BeCr2PaO6 (P1, no. 1) by r²SCAN+U → mean atomic volume 11.2 Å^3/atom
Y2O2Te (P63/mmc, no. 194) by DFT-r2SCAN → mean atomic volume 19.0 Å^3/atom
Tl3Y2CrS6 (C2/m, no. 12) by DFT-r2SCAN → mean atomic volume 24.4 Å^3/atom
SrCoPdAs2 (I-4m2, no. 119) by DFT-r2SCAN → mean atomic volume 19.7 Å^3/atom
Co2FeF6 (P42/mnm, no. 136) by r²SCAN+U → mean atomic volume 11.9 Å^3/atom
Na3(CO3)2 (Pnnm, no. 58) by DFT-r2SCAN → mean atomic volume 12.2 Å^3/atom
KGaSiO4 (P31c, no. 159) by DFT-r2SCAN → mean atomic volume 14.8 Å^3/atom
BaNi4Si4 (I4/m, no. 87) by DFT-r2SCAN → mean atomic volume 15.2 Å^3/atom
SrLaMnSbO6 (Pc, no. 7) by r²SCAN+U → mean atomic volume 13.3 Å^3/atom
CsAlGeSe3 (Cmcm, no. 63) by r²SCAN+rVV10 → mean atomic volume 29.0 Å^3/atom
LaPtGa6 (P4/mmm, no. 123) by DFT-r2SCAN → mean atomic volume 19.0 Å^3/atom
YMn4B4 (P2/c, no. 13) by DFT-r2SCAN → mean atomic volume 11.0 Å^3/atom
Sr4PbPt4O11 (P-1) by DFT-r2SCAN → mean atomic volume 14.3 Å^3/atom
Sr2BeReN4 (P21/m) by DFT-r2SCAN → mean atomic volume 14.6 Å^3/atom
LiPdPSe4 (I4/mcm, no. 140) by DFT-r2SCAN → mean atomic volume 25.1 Å^3/atom
CaPd4In2Sn (R-3m, no. 166) by DFT-r2SCAN → mean atomic volume 18.4 Å^3/atom
V6WCr2 (P-1, no. 2) by DFT-r2SCAN → mean atomic volume 13.3 Å^3/atom
TcPO5 (C2/c, no. 15) by DFT-r2SCAN → mean atomic volume 14.3 Å^3/atom
CsPb2NiCl8 (P-1, no. 2) by r²SCAN+U+rVV10 → mean atomic volume 27.8 Å^3/atom
Fr2CeAgI6 (Fm-3m, no. 225) by r²SCAN+U → mean atomic volume 46.7 Å^3/atom
Mg3Cu4Zn2 (C2/m, no. 12) by DFT-r2SCAN → mean atomic volume 14.6 Å^3/atom
TbCoSn (Pnma, no. 62) by DFT-r2SCAN → mean atomic volume 21.1 Å^3/atom
LiErSn (P63mc, no. 186) by DFT-r2SCAN → mean atomic volume 22.5 Å^3/atom
KAm2Cl6 (P-31m, no. 162) by r²SCAN+rVV10 → mean atomic volume 32.2 Å^3/atom
C22H16F6O2S2 (P-1, no. 2) by r²SCAN+rVV10 → mean atomic volume 10.3 Å^3/atom; vs experiment: volume 11.29 Å³/atom (298 K, diffraction)
Ta2Ni9Ge (P4/mmm, no. 123) by DFT-r2SCAN → mean atomic volume 11.7 Å^3/atom
MgGeS3 (C2/m, no. 12) by r²SCAN+rVV10 → mean atomic volume 21.9 Å^3/atom
IrGaAl (Pnma, no. 62) by DFT-r2SCAN → mean atomic volume 14.8 Å^3/atom
Y3Sc2Ag3 (Immm, no. 71) by DFT-r2SCAN → mean atomic volume 24.1 Å^3/atom
Mg4Rh2AlSi (P-6m2, no. 187) by DFT-r2SCAN → mean atomic volume 17.1 Å^3/atom
Cs2Ge4O7 (P-3m1, no. 164) by DFT-r2SCAN → mean atomic volume 18.8 Å^3/atom
Sr2Ir4ZnSn3 (P-4m2, no. 115) by DFT-r2SCAN → mean atomic volume 21.4 Å^3/atom